Calculated properties

## Lu2PN (P4/mmm, tetragonal)
MACE-MPA-0 (machine-learned potential) results
Hill shear modulus: 89.79 GPa
polycrystalline Young's modulus (Hill): 220.6 GPa
C11: 243.3 GPa
C12: 110.4 GPa
C13: 58.09 GPa
C33: 279.0 GPa

## AlB3P4 (Imm2)
PET-OMat-S+D3(BJ) (machine-learned potential) results
cell volume per atom: 17.5 Å3/atom

## Pt3CaSrO8 (R3m, rhombohedral), -0.8% strain applied along the [11-20] axis
DFT-PBE results
mean transverse normal strain: 0.281 %

## BN, two-dimensional structure, under an in-plane biaxial strain of +2.4%
DFT-PBE results
ΔE vs. the undeformed cell: 32.32 meV atom⁻¹
average in-plane stress (tensile positive): 7.481 N/m

## rock-salt CdS
DFT-PBE results
cell volume per atom: 20.8 Å3/atom
lab value: CdS (F-43m): volume 24.81 Å³/atom (diffraction)

## RuCoNi (I4mm)
DFT-PBEsol results
net magnetization: 0.49 μB/atom

## zinc-blende ZnS
PET-OMat-S (machine-learned potential) results
ΔHf: -0.82 eV/atom
lab value: formation enthalpy -1.068 eV/atom

## rutile (TiO2), (001) biaxial strain, ε = +0.5%
Buckingham (force field) results
ΔE vs. the undeformed cell: 0.707 meV atom⁻¹
average in-plane stress (tensile positive): 2.225 GPa

## VNb2ScB4 (P1, triclinic), P1-ordered, unlike-pair fraction 59%
r2SCAN+rVV10 results
average DOS within approximately ±0.4 eV of the Fermi level: 0.390 states/eV per atom
energy relative to the ordered Amm2 structure: -17.35 meV atom⁻¹

## Ru4GeSi3 (R3, rhombohedral), +2.4% strain applied along the [0001] axis
DFT-r2SCAN results
cell volume per atom: 13.5 Å3/atom

## MnP-type NiSi, +1.2% strain applied along the [001] axis
DFT-PBE results
cell volume per atom: 12.3 Å3/atom
lab value: unstrained NiSi (Pnma): volume 12.10 Å³/atom (diffraction)

## SnSr2S4 (Ama2, orthorhombic), (010) in-plane biaxial strain of +2.4%, no out-of-plane cell relaxation
DFT-PBEsol results
theoretical minimum direct energy gap: 2.342 eV